r²SCAN+rVV10 run on WTiS2Se2 (P3m1) finished: E_form = -1.0 eV atom⁻¹
LDA run on GeSi4C (P3m1) finished: E_form = 0.4 eV atom⁻¹
PBEsol run on Ti4MoN5 (I4/mmm) finished: cell volume per atom = 9 Å³ per atom
GW (G₀W₀@r²SCAN) run on Al6S2OSe6 (Imm2) finished: theoretical minimum direct energy gap = 4.519 eV
HSE06 run on LuTaSe4 (P2/c) finished: theoretical E_gap = 1.2 eV
HSEsol run on Nb2WMo (Fm-3m) finished: theoretical E_gap = 0.0 eV
HSE06 run on CsBiSSe (R3m), biaxially strained by -0.8% in the (0001) plane finished: out-of-plane strain normal to (0001) = 0.558 %
WC run on Li2CdSTe (P3m1) finished: cell volume per atom = 22 Å³ per atom
r2SCAN run on epsilon-tungsten semicarbide, biaxially strained by -1% in the (11-20) plane finished: lattice constant a = 5.208 angstrom, lattice constant c = 4.701 angstrom, crystallographic density Dx = 16.97 g cm⁻³, mean nearest-neighbour (NN) spacing = 2.095 angstrom, shortest bond length from C to its first coordination sphere = 2.087 angstrom, longest C–neighbour distance in the first coordination sphere = 2.123 angstrom; vs expt.: unstrained W2C (hexagonal close-packed, P63/mmc): density 17.34 g/cm³ (X-ray density); unstrained W2C (ε-Fe2N type, P-31m): a = 5.185, c = 4.723 Å (powder, sintered at 1920 K, composition about WC0.43-0.45, neutron diffraction)
HSE06 run on CuAu-type NiPt finished: cell volume per atom = 14 Å³ per atom
PBEsol run on Ag4In3 (I4/mmm), under 20 GPa pressure finished: cell volume per atom = 17 Å³ per atom
MACE-MPA-0 (machine-learned potential) run on Mn2Co3Pt4Ni3 (P2/m) finished: cell volume per atom = 13 Å³ per atom
WC run on Fe6PtPd (Fm-3m), uniaxial [001] strain of +0.5% finished: density of states within about 0.2 eV of the Fermi energy = 1.053 states/eV per atom, spin polarization around the Fermi energy = -67.02 %, maximum local spin moment = 2.692 μ_B, E(ε) − E(0) = 0.052 meV/atom, σ (uniaxial, tension positive) = 0.267 GPa
HSE12 run on MgTiAg4 (Cmmm), uniaxial [100] strain of +1.5% finished: cell volume per atom = 17 Å³ per atom
PET-OMat-S (machine-learned potential) run on Zr8Ir5RhMn2 (Cm) finished: incompressibility = 138 GPa
PBEsol run on Ni2AgSn (Ama2), under 6 GPa pressure finished: density of states within about 0.2 eV of the Fermi energy = 0.609 states/eV per atom
PBEsol run on In5Ga3P8 (C2/m) finished: cell volume per atom = 19 Å³ per atom
HSE06+D3(BJ) run on C26H16O2 (P2_1/c), biaxially strained by +2% in the (010) plane (remark: doubtful: the cell isn't fully relaxed) finished: average electron effective mass = 1.67 m_0
HSE06+D3 run on C6H6Se4 (P2_1) finished: theoretical E_gap = 1.7 eV
r2SCAN run on RhAl3 (P6_3/mmc) finished: density of states within about 0.2 eV of the Fermi energy = 0.171 states/eV per atom, G_VRH = 68.64 GPa, E_VRH = 178.5 GPa, elastic constant C11 = 260.9 GPa, elastic constant C12 = 154.4 GPa, elastic constant C13 = 47.02 GPa
HSE06 run on fergusonite YNbO4 (C2/c), +1.12% shear strain between [100] and [010] finished: theoretical E_gap = 5.3 eV; vs expt.: unstrained YNbO4 (monoclinic fergusonite, C2/c): band gap 4.56 eV (powder, 300 K, diffuse reflectance)
GW (G₀W₀@PBEsol) run on In3Ga2AlP6 (Pm) finished: theoretical E_gap = 1.7 eV
HSE12s run on GdScCu4 (P21/m) finished: theoretical E_gap = 0.0 eV
HSE06+D3(BJ) run on C23H6F10O2S2 (P-1), under 1 GPa pressure finished: theoretical minimum direct energy gap = 1.864 eV
PBEsol run on Pt5S (C2/m) finished: softest optical mode frequency at q = 0 (negative if unstable) = -137.0 cm⁻¹
PBEsol run on carbon diselenide (Pbcn), under 2 GPa pressure (remark: doubtful: it includes the strain energy of another functional's geometry) finished: H − H(P42/mnm) = -17.94 meV/atom
r2SCAN run on FeRh2Ga3 (P4/mmm) finished: cell volume per atom = 13 Å³ per atom
SevenNet-l3i5 (machine-learned potential) run on Co6LiZnGa4 (I4/mmm), biaxially strained by -0.5% in the (100) plane finished: cell volume per atom = 12 Å³ per atom
PET-OMAD-S (machine-learned potential) run on InAlTe2 (R-3m) (remark: without LO-TO splitting) finished: highest optical phonon frequency at Γ = 250 cm⁻¹
HSE06 run on Cu3Se2 (R32), biaxially strained by +3.6% in the (0001) plane finished: theoretical E_gap = 0.0 eV
r2SCAN run on NaFeS2 (I-42d), cell parameters taken from AgFeS2 finished: net magnetization = 0.0 μB per atom
PBEsol run on calcium-ferrite-type CaGa2O4 (Pnma) (remark: doubtful) finished: harmonic average of the effective mass of holes over crystal directions = 3.091 m_0